{"formula": "Sr5B2C4", "sg": "P4/m", "xc": "r2SCAN+rVV10", "volume [Å³/atom]": 20.4}
{"formula": "VMoSiO5", "sg": "C2/c", "xc": "r2SCAN+U", "volume [Å³/atom]": 11.8}
{"formula": "Li8Mn3Si4O15", "sg": "Cmc21", "xc": "r2SCAN+U", "volume [Å³/atom]": 10.6}
{"formula": "Ta3N4", "sg": "Pnma", "xc": "r2SCAN", "volume [Å³/atom]": 10.3}
{"formula": "LiSi2N3", "sg": "Cmc21", "xc": "HSE06", "net moment [μB/atom]": 0.00}
{"formula": "LiFe3Pt2O9", "sg": "P63/mcm", "case": "(0001)-oriented surface", "xc": "r2SCAN+U", "remark": "may be polar", "surface energy [J/m2]": 1.04}
{"formula": "CuCl2", "sg": "I41/a", "xc": "r2SCAN+U", "shear modulus [GPa]": 12, "Young's modulus [GPa]": 29}
{"formula": "KLiO2", "sg": "C2/m", "xc": "r2SCAN", "energy of formation [eV/atom]": -1.37}
{"formula": "Ge4As2S", "sg": "R-3m", "xc": "r2SCAN+rVV10", "bulk modulus [GPa]": 65}
{"formula": "CsAg2F5", "sg": "C2/c", "xc": "HSE06", "theoretical band gap [eV]": 2.37}
{"formula": "Mn3Al5", "sg": "I4/mmm", "xc": "r2SCAN", "shear modulus [GPa]": 86, "Young's modulus [GPa]": 200}
{"formula": "CsNa2LaBi2", "sg": "Pbcm", "xc": "r2SCAN", "volume [Å³/atom]": 42.1}
{"formula": "BiMnSiO5", "sg": "C2/c", "case": "(100)-oriented surface", "xc": "r2SCAN", "surface energy [J/m2]": 0.67}
{"formula": "Na2CdOF2", "sg": "I4/mmm", "xc": "DD-RSH-CAM with spin-orbit coupling", "theoretical excess of the least direct gap over the band gap by DD-RSH-CAM [eV]": 2.08}
{"formula": "S", "sg": "Pnnm", "case": "(011)-oriented surface", "xc": "r2SCAN+rVV10", "surface energy [J/m2]": 0.12}
{"formula": "Na4AlNH4", "sg": "P3m1", "xc": "r2SCAN+rVV10", "density [g/cm³]": 1.81, "energy above competing phases [meV/atom]": 102, "cohesive energy [eV/atom]": 2.72}
{"formula": "Ta11Au2C9", "sg": "R3m", "xc": "r2SCAN", "volume [Å³/atom]": 12.5}
{"formula": "Sr2Y2CP2", "sg": "C2/m", "xc": "r2SCAN", "volume [Å³/atom]": 28.4}
{"formula": "IrTe", "sg": "P63/mmc", "xc": "r2SCAN", "volume [Å³/atom]": 20.3, "observed": "volume = 18.09 Å³/atom (diffraction)"}
{"formula": "Ti3Mo2Mn4Al3C6", "sg": "Cmcm", "xc": "PBEsol", "energy of formation [eV/atom]": -0.49}
{"formula": "La4As3", "sg": "I-43d", "case": "(110)-oriented surface", "xc": "r2SCAN", "surface energy [J/m2]": 0.95}
{"formula": "Re3Tc5OsGe", "sg": "Amm2", "xc": "r2SCAN", "volume [Å³/atom]": 14.3}
{"formula": "MnHfN2", "sg": "P63mc", "xc": "r2SCAN", "net moment [μB/atom]": 0.00}
{"formula": "Mn2Os2O7", "sg": "I4122", "xc": "r2SCAN", "volume [Å³/atom]": 11.3}
{"formula": "La2TiWS6", "sg": "P21/m", "xc": "r2SCAN+rVV10", "net moment [μB/atom]": 0.00}
{"formula": "YMgZrN3", "sg": "C2/m", "case": "(131)-oriented surface", "xc": "r2SCAN", "surface energy [J/m2]": 1.13}
{"formula": "LaPtNbO6", "sg": "P21/c", "xc": "r2SCAN", "energy of formation [eV/atom]": -2.44}
{"formula": "Na3NbO4", "sg": "I-42m", "xc": "r2SCAN", "volume [Å³/atom]": 15.9, "observed": "Na3NbO4 (C2/m): volume = 12.16 Å³/atom (20 K, diffraction)"}
{"formula": "Ni2Pd7Sb", "sg": "C2/m", "case": "double counting: fixed, bands: r2scan, kelvin: 600", "xc": "r2SCAN+DMFT at 600 K with a fixed double counting, paramagnetic", "paramagnet's gap by DMFT [eV]": 0.0, "paramagnet's largest lasting local moment along one axis by DMFT [μB]": 0.70, "largest instantaneous local moment along one axis by DMFT [μB]": 1.05}
{"formula": "K4Pt5I6Cl12", "sg": "P-1", "xc": "HSE06", "theoretical band gap [eV]": 1.87}
{"formula": "BaHgSnTe4", "sg": "I222", "case": "(010)-oriented surface", "xc": "r2SCAN+rVV10", "ionization energy [eV]": 5.48}
{"formula": "Zr2GaC", "sg": "P63/mmc", "case": "(10-11)-oriented surface", "xc": "r2SCAN", "surface energy [J/m2]": 1.94}